First-principles data

- NbMo3CN3 (P3m1, No. 156): OFR2 density of states within about 0.2 eV of the Fermi energy 0.332 states/eV per atom
- Sn2H2Cl4 (P21/c, No. 14): HSE06 calculated band-gap energy 4.39 eV
- yttrium scandium germanide (YSc2Ge4) (Immm, No. 71): PET-OMat-S (machine-learned potential) lowest zone-center optical phonon frequency (negative if imaginary) 67.94 cm^-1
- C6H6INO (P21, No. 4), P = 1 GPa: rVV10 calculated lowest direct bandgap 3.207 eV
- ordered GaP0.4As0.6 (I-4m2, No. 119): PBEsol effective mass of electrons 0.06 m_0
- Br (I4/mmm): LDA (VWN) (remark: doubtful: it includes the strain energy of another functional's geometry) total-energy difference E − E_Cmce 95.75 meV per atom
- chalcopyrite MgGeAs2, P = 0.5 GPa: HSE06 volume 24.4 Å³ per atom
- intermetallic VMoNi14 (Imm2, No. 44): PBEsol+DMFT long-time d-shell moment in the paramagnet (maximum over sites) 0.290 Bohr magnetons, maximum short-time (τ = 0) d-shell moment 1.921 Bohr magnetons, m*/m_band 1.713
- YPb3 (Pm-3m): SCAN volume 28.0 Å³ per atom [experimental value: volume = 28.05 Å³/atom (diffraction)]
- Cd2BO3F (R-3c, No. 167): PBEsol volume 20.4 Å³ per atom
- MoSiGe (P3212, No. 153), -1.5% (11-20) biaxial strain: PBEsol elastic strain energy 9.682 meV per atom, mean biaxial stress (tension positive) -7.466 GPa
- HfTi2MoC2N2 (C2, No. 5), chemically ordered, C2: r2SCAN E_f -1.23 eV per atom
- Li4SnSiS6 (P1, No. 1), ε = +4.5% along [100], all other strain components zero: PBEsol 50th-percentile optical transition energy 6.108 eV, elastic strain energy 7.577 meV per atom, tension-positive uniaxial stress 2.730 GPa
- intermetallic MnRu3Co (I4mm, No. 107), lattice parameters set to MnFe3Co values: HSE06 density of states within about 0.2 eV of the Fermi energy 0.455 states/eV per atom, DOS spin polarization near EF 2.90 %, largest atomic spin magnetic moment 3.445 Bohr magnetons
- silver hafnium fluoride (Ag3HfF7) (R3m, No. 160): r2SCAN (remark: doubtful) directional harmonic mean hole mass ⟨1/mh*⟩⁻¹ 4.390 m_0
- Ruddlesden–Popper Sr3Ti2O7, +1.5% (100) biaxial strain: rigid-ion Morse (force field) volume 13.3 Å³ per atom [experimental value: unstrained Sr3Ti2O7 (I4/mmm): volume = 12.92 Å³/atom (diffraction)]
- CsRbAu2SSe (Amm2): HSE06 calculated band-gap energy 2.31 eV
- calcium mercury selenide (Ca4HgSe5) (R-3m, No. 166): r2SCAN calculated band-gap energy 1.69 eV
- C11H17NO3 (P1, No. 1), under uniaxial strain of +0.75% in the [001] direction: rVV10 volume 8.3 Å³ per atom [experimental value: unstrained C11H17NO3 (P1): volume = 8.79 Å³/atom (150 K, diffraction)]
- BeMg3S2Se2 (R3m), -0.75% biaxial strain in the (10-10) plane: HSE06 volume 22.0 Å³ per atom
- zirconium chromium germanide (ZrCrGe) (I4/mmm, No. 139): PBEsol+DMFT (remark: not the ground state) long-time d-shell moment in the paramagnet (maximum over sites) 0.701 Bohr magnetons, maximum short-time (τ = 0) d-shell moment 2.118 Bohr magnetons, m*/m_band 1.556
- silver palladium indium antimonide (Ag3Pd3InSb) (Imm2, No. 44): vdW-DF3-opt2 density of states within about 0.2 eV of the Fermi energy 0.380 states/eV per atom
- sodium chloride (NaCl) (R3m, No. 160), -1.5% (11-20) biaxial strain: r2SCAN effective mass of electrons 0.48 m_0
- sodium calcium phosphide (NaCaP) (F-43m, No. 216): LDA calculated lowest direct bandgap 1.908 eV